At the PBEsol+SOC level, rock-salt TiN in Fm-3m shows an electronic DOS in a window of about ±0.2 eV centered on the Fermi energy of 0.405 states/eV per atom and a Fermi velocity averaged over the Fermi surface of 7.298 10⁵ m/s.
At the PET-OMAD-S (machine-learned potential) level, Sn4PbGeS6 in C2/m shows a bulk modulus B_0 of 57 GPa.
At the r²SCAN level, NbTa3Ti2N6 in No. 187 (on the lattice of Hf2Ta3NbN6) shows an electronic DOS in a window of about ±0.4 eV centered on the Fermi energy of 0.362 states/eV per atom.
At the PBE0@PBE level, Nb2Sn2PtS10 in No. 8 (remark: doubtful: the step to a band edge, which was taken from another method's bands, may not hold here) shows a calculated direct band gap of 0.997 eV.
In experiments on SrRuO3 (Pnma), the volume is 12.08 Å³/atom (diffraction). According to PBE, SRO in No. 63 has a volume per atom of 12 Å³/atom.
According to PBE, ruthenium has a lowest zone-centre optic mode frequency (negative when imaginary) of 193.2 cm-1.
According to PBEsol, MoAg in P21/m has a lowest zone-centre optic mode frequency (negative when imaginary) of 98.14 cm-1.
In the lab, unstrained SnAg3 (Pmmn) shows a band gap of 0 eV (a metal, no gap). At the PBE level, epsilon-SnAg3 in No. 59 (+2.4% biaxial strain in the (010) plane) shows a calculated bandgap of 0.0 eV.
At the rVV10 level, ZnPb2F6 in No. 139 (at 7.5 GPa) shows a lattice parameter a of 3.961 Å, a cell parameter along the c axis of 14.99 Å, a ρ_calc of 8.382 g/cm3, a mean nearest-neighbour (NN) spacing of 2.197 Å, a shortest bond length from Zn to its first coordination sphere of 1.981 Å and a longest Zn bond length in the first coordination shell of 1.982 Å.
According to LDA, ZnPbNCl in No. 156 (-3% biaxial strain in the (0001) plane) has an electron effective mass m* of 0.29 m_0.
At the PBE level, TaNb in Cmmm shows a volume per atom of 18 Å³/atom.
At the PET-OMAD-S (machine-learned potential) level, Li2TaNbO6 in R3 (+2.4% biaxial strain in the (0001) plane) shows a strain-induced change in total energy of 7.668 meV per atom and a mean in-plane stress (negative in compression) of 4.625 GPa.
Measurements on MnTe (NiAs type, P63/mmc) find an ordered moment of 5 μB (for Mn). According to LDA, manganese telluride in No. 225 (spins ferromagnetic) has an electronic DOS in a window of about ±0.4 eV centered on the Fermi energy of 0.680 states/eV per atom, a spin polarisation in the vicinity of the Fermi level of -31.03 % and a maximum local spin moment of 4.360 Bohr magnetons.
At the PBE level, GaScN2 in No. 227 (remark: doubtful: it includes the strain energy of another functional's geometry) shows a ΔE relative to the R-3m configuration of 5.636 meV per atom.
At the PBEsol level, InCu3NiCo3 in No. 187 shows a net spin moment of 0.6 μB/atom.
Experiment gives unstrained TiO2 (rutile, P42/mnm) a smallest direct gap of 3.2 eV. At the r²SCAN level, rutile TiO2 in P42/mnm (+0.5% biaxial strain in the (001) plane) shows a calculated direct band gap of 2.224 eV.
According to HSE06@PBE, HgZn5S6 in No. 156 (on the lattice of Cd5HgS6) has a calculated bandgap of 1.5 eV.
At the r2SCAN+rVV10 level, Sn3Pb3Ca2 in No. 115 (-0.75% biaxial strain in the (001) plane) (remark: doubtful) shows an electronic DOS in a window of about ±0.2 eV centered on the Fermi energy of 0.400 states/eV per atom.
According to PBEsol, ZnCdSe2 in No. 156 (-2% uniaxial strain along [1-100]) has a strain-induced change in total energy of 1.797 meV per atom and an applied uniaxial stress (σ > 0 for tension) of -1.056 GPa.
At the LDA level, Ta2MnFe in P4/mmm shows an electronic DOS in a window of about ±0.2 eV centered on the Fermi energy of 0.715 states/eV per atom, a spin polarisation in the vicinity of the Fermi level of 52.71 % and a maximum local spin moment of 0.826 Bohr magnetons.
According to PBEsol, Ta3ZrC4 in No. 166 has an E_f of -0.8 eV/atom.
At the PBEsol level, HZO in No. 14 shows a ρ_calc of 7.369 g/cm3, a mean nearest-neighbour (NN) spacing of 2.079 Å, a lattice parameter a of 5.807 Å, a length of lattice vector b of 4.832 Å, a cell parameter along the c axis of 5.806 Å and an angle β between the conventional lattice vectors a and c of 112.6 deg.
According to PBEsol, Sb3GaAs4 in No. 156 (at 2 GPa) has an electronic DOS in a window of about ±0.2 eV centered on the Fermi energy of 0.325 states/eV per atom.
At the EAM (force field) level, L12 Ni3Fe in Pm-3m shows a relative total energy (P2/m phase taken as zero) of -57.98 meV per atom.
According to r²SCAN, wurtzite SiGe (+1.5% biaxial strain in the (0001) plane) has an electron effective mass m* of 0.13 m_0.
At the PET-MAD-S 1.6 (machine-learned potential) level, Pb2SSe in No. 166 shows a volume per atom of 28 Å³/atom.
At the MACE-MPA-0 (machine-learned potential) level, K3TaNb2O9 in Cmmm (+1.6% biaxial strain in the (001) plane) shows a volume per atom of 14 Å³/atom.
At the HSE06@PBE level, HfSSe in No. 156 (-0.75% uniaxial strain along [1-100]) shows a calculated direct band gap of 2.451 eV.
At the PET-MAD-S 1.6 (machine-learned potential) level, MgHgS2 in R3m shows a lowest zone-centre optic mode frequency (negative when imaginary) of 47.25 cm-1.
At the MACE-MPA-0 (machine-learned potential) level, GaIn3O6 in No. 148 (R-3 order with 12% unlike pairs) shows a volume per atom of 12 Å³/atom.
According to GW (G0W0 from PBE), Al2ScYN4 in No. 10 (-1.5% biaxial strain in the (001) plane) has a calculated bandgap of 1.4 eV.
According to PBE, Na2P2Te3S3 in No. 8 (remark: doubtful) has a hole conductivity effective mass (directional harmonic mean) of 0.646 m_0.